According to r2SCAN, rhombohedral KScO₂ (R-3m) has a bulk modulus B of 109 GPa.
According to r²SCAN+U, the (101) facet of orthorhombic FeSbO₃ (Cmc2₁) (remark: may be polar) has a surface energy σ of 0.76 J/m2.
At the r2SCAN level, cubic yttrium monoarsenide (F-43m) shows a V/N of 33.6 A^3/atom. In the lab, YAs (Fm-3m) shows a volume of 24.21 Å³/atom (diffraction).
At the r²SCAN+U level, trigonal TiW₃O₈ (P3m1) shows a G-modulus of 127 GPa and a Young modulus of 318 GPa.
At the r2SCAN level, trigonal Fe₉Ga₂Ge₃Te₈ (P3m1) (remark: the magnetic order is undecided) shows a net magnetization of 0.68 μB per atom.
At the r2SCAN level, orthorhombic Ac₂Po₃S₂ (Cmcm) shows a net transport spin polarization along the majority-spin direction of 0.00 %, a smallest unscreened plasma frequency for any polarisation direction of 0.24 eV, a maximum plasma frequency over all directions of 7.50 eV, a resistivity × mean free path (ρλ) of 22.6 10⁻¹⁶ Ω m², a ρλ along the best axis of 15.0 10⁻¹⁶ Ω m² and an RMS Fermi velocity v_F,rms of 16.21 10⁵ m/s.
According to AMSET without the carriers' screening of phonons (r²SCAN's bands fitted to HSE06's, with spin-orbit coupling), monoclinic hexaindium heptasulfide (P2₁/m) has a fraction of hole scattering due to polar phonons in the pure crystal at 600 K of 96 %, a best-to-worst-axis S²σ ratio at 600 K from AMSET, at the hole concentration that maximises the best-axis S²σ of 3.8, a peak thermoelectric power factor (PF) for holes along the most favorable axis calculated with AMSET at 600 K of 2.4 μW/(cm K²), a σ (p = 10¹⁹ cm⁻³, 600 K, AMSET) of 16 S/cm and a μ_h (p = 10¹⁹ cm⁻³, 600 K, AMSET) of 10 cm2/V·s.
At the vdW-DF-cx level, monoclinic HfNb₂S₉ (P2₁/m) (spin polarisation off) shows a V/N of 18.2 A^3/atom.